DFT results

| crystal | symmetry | system | method | remark | result | experiment |
|---|---|---|---|---|---|---|
| barium palladium hydride BaPdH | Cmcm | - | r²SCAN | - | enthalpy of formation -0.52 eV atom⁻¹ | - |
| indium hafnium niobium nitride In₂Hf₂Nb₂N₃ | R3̄m | (0001) facet | PET-MAD | - | energy of the H₂ dissociation transition state, optimised and evaluated with a machine-learned interatomic potential 0.81 eV; adsorption energy of intact H₂ from a machine-learned potential, with geometries optimized by the same potential -0.08 eV; dissociative adsorption energy of H₂ with fragments on neighboring sites, relaxed and evaluated with a machine-learned potential 0.31 eV | - |
| AgCuZnI4 | I-4 | - | r²SCAN | - | mass density 5.22 g/cm3; energy relative to competing phases 8 meV per atom; cohesive energy of the solid 2.33 eV atom⁻¹ | - |
| as-grown diamond (C) with 10^19.7 cm⁻³ B doping (growth temperature 1700 °C) | - | - | HSE (25% exact exchange, 33% in cubic BN) defect energies in mass action | an upper limit | log10 of the compensating charge concentration in cm⁻³ 12 | - |
| B2 TiZn | Pm3̄m | - | r²SCAN | - | enthalpy of formation -0.23 eV atom⁻¹ | - |
| lithium tin sulfide Li₂SnS₃ | C2/m | - | r²SCAN+rVV10 | - | mass density 3.52 g/cm3; cohesive energy of the solid 3.72 eV atom⁻¹ | Li2SnS3 (monoclinic, C2/c): density = 3.507 g/cm³ (X-ray density) |
| 9 µm of 4H-Al3GaN4, doped to 2e15 cm⁻³ | - | - | Quantum ESPRESSO (PBE) | - | reverse breakdown voltage 3200 V; critical field E_c 3.75 MV/cm; log10(J_tunnel) at V_BR -5.58 A/cm²; electric field F at α_e = 10⁴ cm⁻¹ 5.72 MV/cm; electron drift velocity v_n at electrical breakdown 0.753 10⁷ cm/s | - |
| LiInO2 | I41/amd | (100) surface | r²SCAN+rVV10 | - | semilocal electron affinity χ = E_vac − E_C 3.13 eV; ionization potential (semilocal DFT) 5.71 eV | - |
| potassium beryllium oxide K₂BeO₂ | P2₁/c | - | r²SCAN+rVV10 | - | enthalpy of formation -2.05 eV atom⁻¹ | - |
| Ca center in 10-nm-thick Al₃Ga₂₅In₈N₃₆ | - | - | VASP (PBE+U) | - | energy level above the valence-band maximum (VBM) 0.5477 eV; log10 of the trap-assisted (SRH) recombination lifetime -3.81 s; log10 internal QE at 10 A/cm^2 drive 1.93 % | - |
| copper magnesium gallium selenide CuMg₂GaSe₄ | I4̄2m | - | r²SCAN+rVV10 | - | calculated bandgap energy 1.45 eV | - |
| BeCN2 | P21/c | - | HSE06 | - | calculated bandgap energy 2.74 eV | - |
| calcium antimonide Ca₂Sb | I4/mmm | - | r²SCAN+rVV10 | - | mean atomic volume 31.2 Å³/atom | Ca2Sb (I4mm): volume = 30.04 Å³/atom (diffraction) |
| zirconium copper silicide ZrCuSi₂ | P4/nmm | neutral vacant Cu site | r²SCAN | - | vacancy-induced change in total magnetic moment 0.00 Bohr magnetons | - |
| PtAu₂In₂ intermetallic | P3̄m1 | - | r²SCAN+rVV10 | - | enthalpy of formation -0.17 eV atom⁻¹ | - |
| AcPtInSn2 | P4/nmm | (112) surface | RPBE | - | DFT (RPBE) adsorption energy for C* 3.81 eV; ΔE_ads(CH₃) at the RPBE level 0.83 eV; difference in adsorption energy (C minus CH₃) calculated with the RPBE functional 2.98 eV | - |
| NbCuGa₂ intermetallic | P4/mmm | - | PBE | - | mean atomic volume 15.1 Å³/atom | - |
| PtAg2 | P-3m1 | (01-11) surface | r²SCAN | - | work function φ 4.74 eV | - |
| strontium hafnium sulfide SrHfS₂ | P6₃/mmc | (101̄1) facet | r²SCAN | - | specific surface energy 0.92 J/m² | - |
| Zr₆Cu₁₆Al₇ intermetallic | Fm3̄m | - | r²SCAN | - | net magnetic moment μ 0.00 μB/atom | - |
| SnS grown at 400 °C (anion share 0.9) with Na at a doping level of 10^18.6 cm⁻³ | - | - | VASP (PBEsol with hybrid band edges) | - | log10 hole carrier concentration (cm-3) 18.83; acceptor level E_A 0.00140 eV; thermodynamic supersaturation -0.367 eV | - |
| Cd₂V₂O₇ (cadmium pyrovanadate) | C2/m | - | r²SCAN | - | net magnetic moment μ 0.00 μB/atom | - |
| Ni₇Sb₂As₆ | P3̄m1 | - | r²SCAN | - | net magnetic moment μ 0.00 μB/atom | - |
| YRe₂ intermetallic | P6₃/mmc | (101̄0) facet | r²SCAN | - | specific surface energy 2.14 J/m² | - |
| lithium calcium oxide Li₂CaO₂ | P3̄m1 | - | r²SCAN | - | mean atomic volume 10.4 Å³/atom | - |
| lanthanum bismuth iodide La₂BiI₂ | P3̄m1 | - | vdW-DF-cx | - | mean atomic volume 39.1 Å³/atom | - |
| Ca3In2O6 | C2 | - | r²SCAN | - | net magnetic moment μ 0.00 μB/atom | - |
| MgO: MgO with 1 B, 1 O and 2 H added, and 2 Mg removed, in charge state −1, structure a627d6 | - | - | Our DFT code (PBEsol) | - | E − E_start -1.09 eV | - |
| Ca₃Pt₂ intermetallic | R3̄ | H interstitial | r²SCAN | - | single-atom hydrogen binding energy in the host 0.56 eV; volume change on inserting one H atom -5.7 Å³; change in total magnetic moment of the cell on adding one H atom 0.00 Bohr magnetons | - |
| Sr2RuSi | P4/nmm | - | r²SCAN+rVV10 | - | net magnetic moment μ 0.00 μB/atom | - |
| YRuAl intermetallic | Cmcm | (110) facet | r²SCAN | - | specific surface energy 1.30 J/m² | - |
| barium palladium antimonide BaPd₂Sb₂ | I4/mmm | (105) facet | r²SCAN+rVV10 | - | specific surface energy 0.80 J/m² | - |